First-principles data

According to PBEsol, NbTi2Hf2N5 in Imm2, No. 44 has an E_f of -1.74 eV atom⁻¹.
At the PBE level, Al3CuHf2 in Cm, No. 8 (remark: doubtful: it includes the strain energy of another functional's geometry) shows an E_f of -0.40 eV atom⁻¹.
According to PBEsol, NbTaLi2O6 in R3, No. 146 has a calculated band-gap energy of 3.48 eV.
According to PBE, Al4GaP5(100) surface in I-4, No. 82 (d_slab = 4.4 Å) has an electron affinity of 5.00 eV.
According to r2SCAN, InI in Cmcm has a length of lattice vector a of 4.881 Å, a unit cell dimension b of 12.89 Å, a unit-cell parameter c of 4.819 Å, a mass density of 5.296 g/cc, a mean nearest-neighbour distance of 3.222 Å and a minimum nearest-neighbour distance of 3.222 Å. As measured, InI (Cmcm) has a = 4.75, b = 12.76, c = 4.91 Å (diffraction, on the paper's own axes) and a density of 5.31 g/cm³.
At the LDA level, CsRbSnBr4Cl2 in I-4m2 shows an E_f of -1.63 eV atom⁻¹.
At the PBE+D3(BJ) level, a neutral vacant Hg site (Va_{Hg}) in HgMg3S3Se in Pm, No. 6 (pure-element reservoirs, 32-atom supercell) shows a defect formation enthalpy ΔHf of 2.53 eV.
At the SCAN level, neutral Al on the Cu site (Al_{Cu}) in Al6Cu2Ru in P-3m1, No. 164 (pure-element reservoirs, 36-atom supercell) (remark: doubtful: it includes the strain energy of another functional's geometry) shows a defect formation enthalpy ΔHf of 0.96 eV.
According to PBE, Ag2Au(10-11) surface in P-3m1, No. 164 (d_slab = 12.0 Å) has a work function of 4.68 eV.
According to PBE, the (010) surface of WCrSi4 in C2/m (9.4 Å film) (remark: doubtful: it includes the strain energy of another functional's geometry) has a surface energy γ of 2.66 J m-2.
According to PBE, Zn4CdS4Te in R3m, No. 160 has an average volume per atom of 23.1 Å³ per atom.
At the PBEsol level, a neutral vacant Lu site (Va_{Lu}) in GaLuO3 in C2/m, No. 12 (calculated in a cell of 30 atoms) shows a total spin moment per cell of 3 Bohr magnetons and a highest spin magnetic moment among all atomic sites of 0.432 Bohr magnetons.
According to PBEsol, SnSiGeO6 in P1, No. 1 has an E_f of -1.98 eV atom⁻¹.
According to LDA, a sheet of Bi2Te2Se in R-3m (2 layers) has an IP of 5.29 eV.
According to PBE, a Ta-on-Sn substitution (Ta_{Sn}) in TiSnBa2O6 in Fm-3m, No. 225 (1 out of 4) (remark: doubtful) has a total spin moment per cell of 0.185 Bohr magnetons and a highest spin magnetic moment among all atomic sites of 0.043 Bohr magnetons.
At the PBEsol level, a Mg-on-In substitution (Mg_{In}) in InZr2C in P6_3/mmc, No. 194 (doped with 12.5% magnesium, biaxially strained by -3% in the ordered crystal's own (0001) plane) shows a length of lattice vector a of 3.225 Å, a unit-cell parameter c of 15.28 Å, a mean distance between the dopant and its 12 nearest neighbours of 3.204 Å and a volume change per atom of 0.560 %.